According to GGA-PBEsol, trigonal Ca3Cu2Zn2P4 (P-3m1) (-3% uniaxial strain along [0001]) (remark: doubtful: the gap is so narrow that the bands may be crossed or inverted) has a calculated bandgap of 0.04 eV.
According to PBEsol+DMFT, Co2AlSi2 (P-3m1) (+1.5% biaxial strain in the (10-10) plane, other dimensions held) has a maximum dynamically screened moment of a d shell in the paramagnetic state of 0.029 μ_B, a largest instantaneous d-shell magnetic moment of 1.296 μ_B and a mass enhancement m*/m of 1.196.
At the MACE-MPA-0 (machine-learned potential) level, WAl5 (R32) shows a volume per atom of 15.1 A^3/atom.
According to r²SCAN, trigonal La3ScS6 (P3m1) has a formation energy from the elements of -2.32 eV per atom.
According to HISS, NbAl2 (Pmmn) has a near-Fermi-level density of states (DOS, window half-width ≈ 0.2 eV) of 0.404 states/eV per atom.
According to HSE, orthorhombic Y2IrSi (Amm2) has a near-Fermi-level density of states (DOS, window half-width ≈ 0.2 eV) of 0.487 states/eV per atom and an average Fermi velocity of 3.842 10⁵ m/s.
According to optB88-vdW, orthorhombic Sr3SnSe4 (Cmmm) has a volume per atom of 30.5 A^3/atom.
In the lab, LuRu3B2 (P6/mmm) shows a volume of 12.88 Å³/atom (diffraction). At the GAM level, LuRu3B2 (P6/mmm) shows a volume per atom of 12.8 A^3/atom.
At the HSE level, rhombohedral Ca2AuN (R3m) shows a density of 5.894 g/cc, an average nearest-neighbor distance of 2.610 angstrom, a lattice parameter a of 3.631 angstrom, a lattice constant c of 21.55 angstrom and a ⟨dNN⟩ (Ca site, 3-fold coordination) of 2.434 angstrom.
According to PET-OMat-S (machine-learned potential), orthorhombic LaMn2Ge2N (Cmmm) (-1% biaxial strain in the (001) plane) has a volume per atom of 15.7 A^3/atom.
At the r²SCAN level, hexagonal W2RhC (P63/mmc) shows a resistivity ρ at 300 K of 26.0 μΩ-cm.
According to r²SCAN, rhombohedral Zn3Al2S5Se (R3) has a lowest zone-centre optic mode frequency (negative when imaginary) of 79.18 cm-1, an average high-frequency dielectric constant of 5.070, a static refractive index n(0) averaged over directions of 2.252 and a double refraction (ne − no) of 0.011.
When CdO (rocksalt, Fm-3m) is measured, the highest zone-centre phonon is 262 cm⁻¹ (infrared measurements). According to r²SCAN, wurtzite CdO (remark: without LO-TO splitting) has a highest Γ-point phonon frequency of 437 cm-1.
According to GGA-PBEsol, trigonal SrZrSO6 (P312) has a K0 of 109 GPa.
According to LDA, TaRuAs (F-43m) (remark: doubtful) has an average high-frequency dielectric constant of 20.06 and a static refractive index n(0) averaged over directions of 4.479.
At the optB86b-vdW level, Sn2NbTe6 (C2/m) (remark: doubtful: it includes the strain energy of another functional's geometry) shows a formation energy from the elements of -0.19 eV per atom.
At the HSE level, orthorhombic CsBaBr3 (Pnma) (remark: without LO-TO splitting) shows a highest Γ-point phonon frequency of 143 cm-1.
According to r²SCAN50, tetragonal Ca4SbTe2Cl (I4/mmm) has a calculated direct band gap of 4.087 eV.
According to GGA-PBEsol, Sc2GaAlN4 (P4/mmm) (at 2.5 GPa) has a calculated direct band gap of 0.695 eV.
According to r²SCAN, monoclinic Zn2SnTe2Se2 (P2) (at 6 GPa) (remark: without LO-TO splitting) has a highest Γ-point phonon frequency of 236 cm-1.
According to GGA-PBEsol, tetragonal ThNBr (P4/nmm) (-1.5% biaxial strain in the (001) plane, other dimensions held) (remark: doubtful: it relaxed to a cell whose proportions differ from the given one's by over 8%; without LO-TO splitting) has a highest Γ-point phonon frequency of 569 cm-1.
At the r²SCAN+rVV10 level, rhombohedral SnZnSe2 (R3m) (at 1 GPa) shows a lowest zone-centre optic mode frequency (negative when imaginary) of 38.26 cm-1.
According to r²SCAN, triclinic HgGaAlS3Se (P1) (-1% biaxial strain in the (010) plane) (remark: without LO-TO splitting) has a highest Γ-point phonon frequency of 447 cm-1.
At the GGA-PBEsol level, rhombohedral Zr2CO (R-3m) (at 2 GPa) shows a phonon-limited basal-plane resistivity at 300 K of 11.49 μΩ-cm, a phonon resistivity ρph parallel to c at T = 300 K of 30.47 μΩ-cm, a λ of 0.451 and an electron mean free path at 300 K of 8.085 nm.
At the WC level, ZnTe (P6422) (-1.2% biaxial strain in the (11-20) plane) shows a lowest zone-centre optic mode frequency (negative when imaginary) of 23.54 cm-1.
At the MACE-MPA-0 (machine-learned potential) level, monoclinic BaSr4N2Te2 (C2/m) shows a K0 of 24 GPa.
According to GGA-PBEsol, Ga4InAl2N7 (R3m) has a Voigt–Reuss–Hill shear modulus of 149.1 GPa, an isotropic Young's modulus in the Voigt–Reuss–Hill (VRH) scheme of 368.0 GPa, a stiffness matrix element C11 of 468.3 GPa, a stiffness matrix element C12 of 132.9 GPa and a stiffness matrix element C13 of 87.59 GPa.
At the LDA level, trigonal Zr2Mo (P-3m1) shows a calculated bandgap of 0.00 eV.
According to GGA-PBEsol, MgAgAs (P4/nmm) has a near-Fermi-level density of states (DOS, window half-width ≈ 0.2 eV) of 0.086 states/eV per atom, a Voigt–Reuss–Hill shear modulus of 27.34 GPa, an isotropic Young's modulus in the Voigt–Reuss–Hill (VRH) scheme of 73.34 GPa, a stiffness matrix element C11 of 117.6 GPa, a stiffness matrix element C12 of 41.32 GPa and a stiffness matrix element C13 of 65.17 GPa.
According to HSE, monoclinic BaWAs3 (C2/m) (at 1.5 GPa) has a near-Fermi-level density of states (DOS, window half-width ≈ 0.2 eV) of 0.248 states/eV per atom.
At the vdW-DF3-opt2 level, tetragonal Hf2MoAu (P4/mmm) (remark: without LO-TO splitting) shows a highest Γ-point phonon frequency of 198 cm-1.
At the GGA-PBEsol level, trigonal PbCdSnSe3 (P3m1) (remark: without LO-TO splitting) shows a highest Γ-point phonon frequency of 157 cm-1.